Benchmark for ZnH2Se2O8 (P21/c)

Volume
- calculated, DFT (r2SCAN): 12.2 Å³/atom
- calculated, r²SCAN+rVV10: 11.79 Å³/atom
- measured: 12.20 Å³/atom (diffraction)